{"formula": "BaSrCd3Hg", "sg": "R3m, no. 160", "xc": "r²SCAN", "calculated bandgap [eV]": 0.00}
{"formula": "alpha-V2O5(100) surface", "case": "5.3 Å film", "xc": "LDA", "calculated bandgap [eV]": 2.45, "experiment": "bulk V2O5 (orthorhombic layered (Pmmn)): optical gap 2.3 eV (single crystal, 300 K, transmission EELS)"}
{"formula": "Li2B2SeS3", "sg": "C2, no. 5", "xc": "r2SCAN+D3(BJ)", "calculated bandgap [eV]": 2.66}
{"formula": "NaAlI4", "sg": "I-4", "case": "(100) surface, 7.1 Å film", "xc": "HSE06", "calculated bandgap [eV]": 5.09}
{"formula": "MgLa2IrRh2Ga4", "sg": "I212121, no. 24", "xc": "OFR2", "calculated bandgap [eV]": 0.00}
{"formula": "FeRhSe2", "sg": "P-4m2", "case": "sheet, 1 layer", "xc": "HSE06+D3(BJ)", "calculated bandgap [eV]": 0.00}
{"formula": "Ca2PtP", "sg": "Amm2", "case": "(010) surface, 8.6 Å film", "xc": "HISS", "calculated bandgap [eV]": 0.00}
{"formula": "C49 TiSi2", "sg": "Cmcm", "case": "(110) surface, 6.8 Å film", "xc": "HSE06", "calculated bandgap [eV]": 0.00, "experiment": "bulk TiSi2 (C49, Cmcm): band gap 0 eV (metallic, no gap)"}
{"formula": "Pt4NiCu4", "case": "(001) thin film, about 7 Å thick (on the ordered crystal's own axes), with Au for the outermost Cu", "xc": "HSE06", "calculated bandgap [eV]": 0.00}
{"formula": "MnCu3O4", "sg": "Fmmm", "xc": "HSE06", "calculated bandgap [eV]": 0.00}
{"formula": "RbTlO(110) surface", "sg": "C2/m, no. 12", "case": "10.6 Å film", "xc": "HISS+SOC", "calculated bandgap [eV]": 2.40}
{"formula": "BaSrCo4O6", "sg": "C2/m, no. 12", "xc": "HSE06", "remark": "doubtful: the cells may differ in a second way, such as a distortion that only some of them made, so their differences needn't come from the stated change", "calculated bandgap [eV]": 2.39}